Calculated properties

We ran DFT (PBEsol) on CaRu2BSi2 (space group P4/mmm) and found that its cell volume per atom is 14.7 Å³ per atom. When Fe2CrCSn (space group P4/mmm, tetragonal) is calculated with DFT (PBEsol), the cell volume per atom is 11.3 Å³ per atom. We ran LAK on Pt2Si3 (space group P6_3/mmc, hexagonal) (pressurized to 4 GPa) and found that its cell volume per atom is 15.7 Å³ per atom. When Sn2Ge3Se5 (space group Immm, orthorhombic) is calculated with vdW-DF2, the cell volume per atom is 28.0 Å³ per atom. When CuPbSeF (space group P4/nmm, tetragonal) is calculated with PET-MAD-S 1.6 (machine-learned potential), the cell volume per atom is 18.5 Å³ per atom. When C7H5N (benzonitrile) (space group Pc, monoclinic) is calculated with r2SCAN+D3(BJ)-ATM, the cell volume per atom is 10.3 Å³ per atom. Experiment gives it a volume of 10.72 Å³/atom (135 K, diffraction). When Mg3Hg3Se2Te4 (space group P3m1, trigonal) is calculated with DFT (PBEsol), the cell volume per atom is 31.6 Å³ per atom. We ran PET-OMat-S (machine-learned potential) on CuV2O6 (space group P-1) (-1.6% biaxial strain in the (001) plane) and found that its cell volume per atom is 13.4 Å³ per atom. We ran DFT (r2SCAN) on NaLiZnS2 (space group P3m1, trigonal) (under biaxial strain of -0.75% in the (0001) plane) and found that its cell volume per atom is 18.0 Å³ per atom. We ran SOGGA on Sc6Ru3Pd2 (space group Immm) and found that its cell volume per atom is 17.5 Å³ per atom. When V3Cr3Sb2 (space group R32) is calculated with DFT (PBEsol), the cell volume per atom is 13.8 Å³ per atom. When CrSe (chromium(II) selenide) (space group Cmcm, orthorhombic) is calculated with DFT (PBEsol), the cell volume per atom is 17.1 Å³ per atom. In experiments on CrSe (P63/mmc), the volume is 17.97 Å³/atom (diffraction). When BeCu2PbSe4 (space group Ama2) is calculated with DFT (PBEsol), the cell volume per atom is 22.0 Å³ per atom. When Cu2CoI4 (space group Fmm2, orthorhombic) is calculated with DFT (r2SCAN), the cell volume per atom is 30.8 Å³ per atom. When Fe3Ge (space group Fm-3m, cubic) (uniaxial strain ε = +1.5% along [111]) is calculated with MS2, the cell volume per atom is 11.6 Å³ per atom. Experiment gives unstrained Fe3Ge (P63/mmc) a volume of 12.21 Å³/atom (diffraction). When UTi2 (space group Fd-3m, cubic) is calculated with DFT (PBEsol), the cell volume per atom is 17.7 Å³ per atom. We ran DFT (PBEsol) on antiperovskite Ca3SnO (space group Pm-3m, cubic) (pressurized to 1 GPa) and found that its cell volume per atom is 21.4 Å³ per atom. When Ca3SnO (Pm-3m) at ambient pressure is measured, the volume is 22.59 Å³/atom (diffraction). When Ba2CdUO6 (space group Fm-3m) is calculated with CHGNet 0.3.0 (machine-learned potential), the cell volume per atom is 16.7 Å³ per atom. We ran r2SCAN+D3(BJ) on 1T-molybdenum disulfide (pressurized to 1 GPa) and found that its cell volume per atom is 17.3 Å³ per atom. Experimentally, MoS2 (R3m) at ambient pressure has a volume of 17.61 Å³/atom (diffraction). We ran DFT (PBEsol) on Ti6CSb (space group R-3, rhombohedral) and found that its cell volume per atom is 15.8 Å³ per atom. We ran OFR2 on TiV4Cr (space group F-43m) and found that its cell volume per atom is 13.6 Å³ per atom. We ran HSEsol on W5Rh (space group P4/mmm, tetragonal) and found that its cell volume per atom is 15.3 Å³ per atom. We ran AM05 on CaSnO3 (calcium stannate) (space group I4/mcm, tetragonal) and found that its cell volume per atom is 12.8 Å³ per atom. In experiments on CaSnO3 (Pm-3m), the volume is 10.97 Å³/atom (diffraction). When SrMgSi4 (space group P6/mmm, hexagonal) is calculated with vdW-DF-cx, the cell volume per atom is 19.6 Å³ per atom. We ran hybrid DFT (HSE06) on MoZn (space group I4/mmm, tetragonal) and found that its cell volume per atom is 14.9 Å³ per atom. When LiNbO3-type magnesium titanate (space group R3c, rhombohedral) (under biaxial strain of -2% in the (0001) plane) is calculated with DFT (PBEsol), the cell volume per atom is 9.9 Å³ per atom. As measured, unstrained MgTiO3 (R-3) has a volume of 10.26 Å³/atom (diffraction). We ran DFT-LDA on Sn2Te3 (space group R-3m) (+1.2% biaxial strain in the (0001) plane) and found that its cell volume per atom is 30.5 Å³ per atom. We ran DFT (r2SCAN) on Ag2HgSnSe4 (space group Pmn2_1, orthorhombic) and found that its cell volume per atom is 28.2 Å³ per atom. Measurements on Ag2HgSnSe4 (Pmn21) find a volume of 27.13 Å³/atom (diffraction). When Rb2CsNbO4 (space group Ama2) is calculated with MACE-MPA-0 (machine-learned potential), the cell volume per atom is 26.0 Å³ per atom. We ran DFT (PBEsol) on Pb2SeTe (space group P4/mmm, tetragonal) and found that its cell volume per atom is 31.1 Å³ per atom. We ran DFT (r2SCAN) on AgMg5 (space group I4/mcm, tetragonal) and found that its cell volume per atom is 22.4 Å³ per atom. When Mg2YIn3 (space group Cmmm, orthorhombic) is calculated with MACE-MPA-0 (machine-learned potential), the cell volume per atom is 24.1 Å³ per atom.